{"compound": "wolframite-type MgWO4", "space_group": "P2/c", "system": "In substituting for W, 1 in 4", "method": "PBEsol", "total magnetic moment per cell [Bohr magnetons]": 3, "maximum local spin moment [Bohr magnetons]": 0.650}
{"compound": "TlKCl₂(110) slab", "space_group": "Fm3̄m", "system": "slab thickness = 5.3 Å", "method": "PBEsol", "calculated energy band gap [eV]": 3.9}
{"compound": "Zn₃Si₂GeP₆", "space_group": "C2", "method": "HSE06", "K0 [GPa]": 90}
{"compound": "Ta₂O₅", "space_group": "Cmmm", "system": "Se_O defect (site 3 of 3), 1 of 30 replaced", "method": "HSE06", "ΔE_sub [eV]": 4.8}
{"compound": "Sb4O7", "space_group": "P-1", "method": "r2SCAN", "ΔHf [eV per atom]": -1.5}
{"compound": "AuFeSc₂", "space_group": "P4/mmm", "system": "v_Fe× defect, 32 atoms per supercell, pure elements as reference", "method": "PBEsol", "E_form [eV]": 0.7}
{"compound": "fergusonite NbYO₄", "system": "Cd_Y defect, 1 of 4 replaced", "method": "r2SCAN", "a-axis length [Å]": 7.135, "b lattice parameter [Å]": 10.98, "unit-cell parameter c [Å]": 5.098, "average bond length at the dopant site (8 nearest neighbors) [Å]": 2.406, "ΔV_atom/V_atom [%]": 0.382}
{"compound": "BiAgCs₂I₄Br₂", "space_group": "I4/mmm", "method": "r2SCAN", "ρ [g/cm³]": 4.950, "mean nearest-neighbour (NN) spacing [Å]": 3.166, "a-axis length [Å]": 8.570, "unit-cell parameter c [Å]": 11.42, "average bond length from Br to its 2 closest atoms [Å]": 2.855, "average bond length from I to its 2 closest atoms [Å]": 3.030}
{"compound": "TaCu2Al", "space_group": "P4mm", "method": "optPBE-vdW", "N(E) within ~0.4 eV of EF [states/eV per atom]": 0.388}
{"compound": "ordered Mg₀.₅Cd₀.₂₅Zn₀.₂₅Te", "space_group": "Cm", "method": "HSE06", "remark": "doubtful: it includes the strain energy of another functional's geometry", "mixing energy relative to Cd₃ZnTe₄ and Mg₃ZnTe₄ in the Cm structure [meV per atom]": 1.007}
{"compound": "In₂Pd₅Ge(100) slab", "space_group": "Pbam", "system": "slab thickness = 5.6 Å", "method": "rev-vdW-DF2", "remark": "doubtful: it includes the strain energy of another functional's geometry", "specific surface energy [J/m^2]": 1.2}
{"compound": "GaAg₃Pd₄(100) slab", "space_group": "I4/mmm", "system": "slab thickness = 6.2 Å", "method": "HSE06", "N(E) within ~0.2 eV of EF [states/eV per atom]": 0.206}
{"compound": "Pt₃SrBa₃", "space_group": "R3̄", "method": "PBEsol", "K0 [GPa]": 35}
{"compound": "ScYAs₂O₈", "space_group": "I4̄m2", "system": "Y_Sc× defect, 48 atoms per supercell, pure elements as reference", "method": "LDA", "remark": "doubtful: it includes the strain energy of another functional's geometry", "E_form [eV]": -1.1}
{"compound": "InIr₈La₃", "space_group": "R3m", "method": "MS-B86bl", "N(E) within ~0.4 eV of EF [states/eV per atom]": 0.963}
{"compound": "Ba5Nb4O15", "space_group": "P-3m1", "method": "HSE06", "calculated largest spacing between adjacent energy levels near the Fermi level [eV]": 4.152, "calculated electronic gap between occupied and empty levels [eV]": 4.152, "measured": "band gap 3.59 eV (powder, UV-vis diffuse reflectance)"}
{"compound": "Pb3Sn2Se4Te", "space_group": "R3m", "method": "LDA", "remark": "doubtful: the gap is so narrow that the bands may be inverted", "direction-averaged hole mass mh (harmonic mean) [m0]": 0.178}
{"compound": "Hf2Zr2V3Fe3W2", "space_group": "R3m", "method": "r2SCAN", "N(E) within ~0.4 eV of EF [states/eV per atom]": 0.978, "spin polarization around the Fermi energy [%]": 15.18, "maximum local spin moment [Bohr magnetons]": 2.411, "mixing energy relative to Zr₄V₃Fe₃W₂ and Hf₄V₃Fe₃W₂ in the R3̄m structure [meV per atom]": 0.823}
{"compound": "Cu₂AuLa", "space_group": "R3m", "method": "r2SCAN+rVV10", "remark": "doubtful: it includes the strain energy of another functional's geometry", "ΔHf [eV per atom]": -0.3}
{"compound": "CoFeBaP₂(100) slab", "space_group": "I4̄m2", "system": "slab thickness = 3.7 Å", "method": "HSE12s", "N(E) within ~0.2 eV of EF [states/eV per atom]": 0.116, "spin polarization around the Fermi energy [%]": 99.89, "maximum local spin moment [Bohr magnetons]": 3.130}
{"compound": "PbClBr", "space_group": "Pnma", "system": "Sn substituting for Pb, 1 in 8", "method": "LDA", "remark": "doubtful: it includes the strain energy of another functional's geometry", "ΔE_sub [eV]": 0.5}
{"compound": "SnAg(100) slab", "space_group": "I4/m", "system": "slab thickness = 10.6 Å", "method": "r2SCAN", "specific surface energy [J/m^2]": 0.6}
{"compound": "BaAlP2O8", "space_group": "P-3m1", "system": "neutral H interstitial, 36-atom cell", "method": "r2SCAN", "maximum displacement of a host atom from its unrelaxed position [Å]": 0.204}
{"compound": "rhombohedral BiFeO3", "space_group": "R3c", "method": "LDA", "maximum local spin moment [Bohr magnetons]": 3.834, "measured": "ordered moment 3.75 μB (R3c, for Fe)"}
{"compound": "In₂Ti₃(0001) slab", "space_group": "R3̄m", "system": "slab thickness = 9.8 Å", "method": "PBEsol", "mean nearest-neighbour (NN) spacing [Å]": 2.773, "slab thickness between the outermost nuclei [Å]": 8.203, "shortest interatomic distance d_min [Å]": 2.713}
{"compound": "Ag3Ga2AlS6", "space_group": "I-4", "method": "r2SCAN", "CBM effective mass [m0]": 0.21}
{"compound": "ordered Ge₀.₆₈₇₅Si₀.₃₁₂₅", "space_group": "Cm", "system": "v_Ge× defect (site 8 of 11), calculated in a cell of 48 atoms", "method": "HSE06", "remark": "doubtful: the moment doesn't fit the electron count, so bands are partly filled on this k-mesh", "calculated electronic gap between occupied and empty levels [eV]": 0.000, "total magnetic moment per cell [Bohr magnetons]": 1, "maximum local spin moment [Bohr magnetons]": 0.158}
{"compound": "Rh₃Mn₂Sb(101̄0) slab", "space_group": "P3̄m1", "system": "slab thickness = 15.0 Å", "method": "HSE06", "calculated energy band gap [eV]": 0.0}
{"compound": "Pd₈Cr(110) slab", "space_group": "I4/mmm", "system": "slab thickness = 11.6 Å", "method": "MACE-MPA-0 (machine-learned potential)", "remark": "not the ground state", "specific surface energy [J/m^2]": 1.5}
{"compound": "Fe₂PVO₇", "system": "(010)-oriented film, thickness ≈ 8 Å, indexed as {11-20} in the underlying hexagonal cell", "method": "HISS", "calculated energy band gap [eV]": 2.8}
{"compound": "Ti₂CO", "system": "(110)-oriented film, thickness ~8 Å, Ni replacing the outermost Ti atoms", "method": "PBEsol", "N(E) within ~0.2 eV of EF [states/eV per atom]": 0.582}
{"compound": "two-layer pseudowollastonite (CaSiO₃)", "system": "Ba_Ca defect (site 2 of 2), 1 of 6 replaced", "method": "r2SCAN", "calculated largest spacing between adjacent energy levels near the Fermi level [eV]": 5.388, "calculated electronic gap between occupied and empty levels [eV]": 5.388}